Simulation summary

Measurements on SrTa2O6 (Pnma) find a band gap of 4.4 eV (orthorhombic). When SrTa2O6 in Pnma is calculated with HSE06+D3, the computed smallest direct gap is 4.95 eV.

We ran r2SCAN0 on Sr2CuO2Br2 in I4/mmm, No. 139 and found that its computed smallest direct gap is 4.91 eV.

We ran HSE06 hybrid DFT on PbB4O7 in Pmn21 and found that its computed smallest direct gap is 6.31 eV.

Experiment gives CdSiAs2 (I-42d) a band gap of 1.55 eV (chalcopyrite, at Γ). We ran DFT (PBEsol) on chalcopyrite CdSiAs2 in I-42d, No. 122 and found that its computed smallest direct gap is 0.60 eV.

As measured, BAs (F-43m) has a smallest direct gap of 4.12 eV (zinc blende, 300 K, spectroscopic ellipsometry). When cubic BAs in F-43m (on the r2SCAN structure) is calculated with DD-RSH-CAM with spin-orbit coupling, the computed smallest direct gap is 3.93 eV.

In experiments on BeO (P63mc), the band gap is 10.6 eV. When wurtzite BeO in P63mc is calculated with DFT (PBE), the computed smallest direct gap is 7.45 eV.

As measured, Be3Al2Si6O18 (P6/mcc) has a band gap of 8.9 eV (single crystal, 300 K, estimate from VUV reflection and luminescence excitation spectra). When Be3Al2Si6O18 in P6/mcc, No. 192 is calculated with r2SCAN0, the computed smallest direct gap is 8.53 eV.

Experiment gives Cs3Cu2I5 (Pnma) an optical gap of 4.1 eV (300 K, lowest peak of the photoluminescence excitation spectrum). When Cs3Cu2I5 in Pnma, No. 62 (lattice parameters and atomic positions from r2SCAN+rVV10) is calculated with PBEsol-1/2, the computed smallest direct gap is 3.97 eV.

Experiment gives CdSiP2 (I-42d) a smallest direct gap of 2.75 eV (chalcopyrite, 300 K, electroreflectance). When CdSiP2 in I-42d, No. 122 (at the r²SCAN equilibrium geometry) is calculated with HSE06 with spin-orbit coupling, the computed smallest direct gap is 2.00 eV.

We ran G0W0@PBE on Cs3As in P6_3cm, No. 185 (lattice parameters and atomic positions from r2SCAN+rVV10) and found that its computed smallest direct gap is 0.79 eV.

Experimentally, PbVO3Cl (Pnma) has a band gap of 2.25 eV (powder, diffuse reflectance). We ran B3LYP on PbVO3Cl in Pnma, No. 62 (lattice parameters and atomic positions from r2SCAN+rVV10) and found that its computed smallest direct gap is 3.62 eV.

Experiment gives SrIn2O4 (Pnma) a band gap of 3.6 eV (tunnel structure). We ran evGW0 on SrIn2O4 in Pnma (on the r2SCAN structure) and found that its computed smallest direct gap is 4.09 eV.

We ran optB86b-vdW on rhombohedral BiFeO3 and found that its computed smallest direct gap is 0.94 eV.

Experiment gives BiTeCl (P63mc) a band gap of 0.77 eV (an absorption edge that doping may raise slightly, at 5 K, by infrared transmission, on thin flakes). When BiTeCl in P6_3mc, No. 186 (lattice parameters and atomic positions from r2SCAN+rVV10) is calculated with PBEsol-1/2, the computed smallest direct gap is 2.24 eV.

When CdCr2Se4 (Fd-3m) is measured, the optical gap is 1.32 eV (spinel, 298 K, optical absorption edge). When spinel CdCr2Se4 in Fd-3m is calculated with HSE06 hybrid DFT, the computed smallest direct gap is 1.63 eV.

We ran HISS on Na3Sn2ClF6 in R-3c, No. 167 (at the r²SCAN equilibrium geometry) and found that its computed smallest direct gap is 4.86 eV.